Formula	Symmetry	System	Theory	Remark	Mean atomic volume [Å3/atom]	experiment
SnS (stannous sulfide)	Imm2, orthorhombic	-	optB88-vdW	-	25.7	SnS (Pnma): volume 24.19 Å³/atom (diffraction)
SnGe3SSe3	Pmm2	at 4 GPa	LDA	-	20.6	-
BaPbTi2O6	P4mm	-	MACE-MPA-0 (machine-learned potential)	-	13.4	-
ordered PdGe₀.₅Si₀.₅	Pmc2₁, orthorhombic	uniaxially strained by -2% along [001]	MACE-MPA-0 (machine-learned potential)	-	15.4	-
Al6N5P	Cm	-3% biaxial strain in the (001) plane	MACE-MPA-0 (machine-learned potential)	-	11.7	-
Bi2TeSe	P3m1	+0.75% biaxial strain in the (0001) plane	PBE+D3(BJ)	-	31.3	-
Fe2 Ni9 Pt1	P4/mmm, tetragonal	-	EAM (force field)	-	11.2	-
2H-indium monoarsenide	-	ε_biax = +0.5% in the (0001) plane	PBEsol	-	28.3	unstrained InAs (F-43m): volume 27.79 Å³/atom (diffraction)
In3PAs2	Imm2	-	PET-OMAD-S (machine-learned potential)	-	27.3	-
Cr1 Nb2 Se4	C2/m, monoclinic	uniaxially strained by +2% along [100]	BLYP	doubtful	20.9	unstrained Cr1 Nb2 Se4 (C2/m): volume 19.17 Å³/atom (diffraction)
Mg2 O6 Sn1 Ti1	R3, rhombohedral	-	rigid-ion Morse (force field)	-	11.0	-
Cl6 P1 Rb1 Sn2	P4/mmm, tetragonal	ε_biax = +2.4% in the (100) plane	PBEsol	-	31.5	-
marcasite-type ruthenium diantimonide	-	ε_biax = +1.2% in the (001) plane	PET-MAD-S 1.6+D3(BJ) (machine-learned potential)	-	21.6	unstrained RuSb2 (Pnnm): volume 21.05 Å³/atom (diffraction)
Be2 O2 S1 Se1	R3m, rhombohedral	-	PBEsol	-	11.8	-
C1 Cl12 Ga7	R3̄, rhombohedral	external pressure of 2 GPa	SevenNet-0 (machine-learned potential)	-	22.6	-
ScInAlN3	P3m1	-	AM05	-	10.7	-
ZrRuCo5Ge6	Cmm2	-1.5% biaxial strain in the (010) plane	MACE-MPA-0 (machine-learned potential)	-	13.5	-
WO₃ (tungstia)	R3̄c, rhombohedral	-	PET-OMat-S (machine-learned potential)	-	14.3	WO3 (P21/c): volume 13.22 Å³/atom (diffraction)
SiC (carborundum)	Pmm2, orthorhombic	-	PET-MAD-S 1.6 (machine-learned potential)	-	10.6	SiC (R3m): volume 10.34 Å³/atom (diffraction)
Na3CuI4	R-3m	at 2 GPa	PBEsol+U	-	27.6	-
F2 H1 P1	P2₁2₁2₁, orthorhombic	ε_biax = -1.5% in the (001) plane	rev-vdW-DF2	-	13.0	-
Nb1 Sn1 Te4	P3m1, trigonal	ε_biax = +1.5% in the (0001) plane	rVV10	-	31.6	-
ordered Si₀.₅Ge₀.₅	Cm, monoclinic	-	MACE-MPA-0 (machine-learned potential)	-	21.7	-
orthorhombic tridymite (silicon(IV) oxide)	C222₁, orthorhombic	uniaxially strained by +1.2% along [100]	MACE-MPA-0 (machine-learned potential)	-	16.0	unstrained SiO2 (C2221): volume 15.08 Å³/atom (diffraction)